Calculated properties

In the lab, TiPo (P63/mmc) shows a volume of 22.66 Å³/atom (diffraction). We ran HSE06 on TiPo (P63/mmc) and found that its cell volume per atom is 22.8 Å³/atom.
Experiment gives unstrained C6H8N10O10 (P-1) a volume of 10.11 Å³/atom (173 K, diffraction). When C6H8N10O10 (P-1) (biaxial ε_∥ = +1%, (001) plane) is calculated with PET-OMAD-S+D3(BJ) (machine-learned potential), the cell volume per atom is 10.0 Å³/atom.
We ran PBEsol on Nb3Cr (C2/m) and found that its cell volume per atom is 16.0 Å³/atom.
When C16H48Ge4In2P2 (P-1) is calculated with rVV10, the cell volume per atom is 10.2 Å³/atom.
We ran PBEsol on NbMoB2 (Amm2) and found that its cell volume per atom is 10.6 Å³/atom.
When Ca4Zr3O10 (I4/mmm) is calculated with HSE06, the cell volume per atom is 14.0 Å³/atom.
When PbSeS (P4/mbm) is calculated with r2SCAN, the cell volume per atom is 25.6 Å³/atom.
We ran MS2 on PbGe3Te4 (R3m) and found that its cell volume per atom is 28.4 Å³/atom.
When PtPdNi2SiGe3 (Pm) (-2.4% uniaxial strain along [001]) is calculated with optB88-vdW, the cell volume per atom is 15.1 Å³/atom.
We ran SevenNet-0 (machine-learned potential) on RuFeIr4 (Pmmm) and found that its cell volume per atom is 13.9 Å³/atom.
We ran r2SCAN on TiMnRh2 (P4/mmm) (remark: not the ground state; doubtful: it relaxed to a cell whose proportions differ from the given one's by over 8%) and found that its cell volume per atom is 14.5 Å³/atom.
We ran PBEsol on Ni3N (P6322) (+0.5% [1-100] uniaxial strain) and found that its cell volume per atom is 9.5 Å³/atom.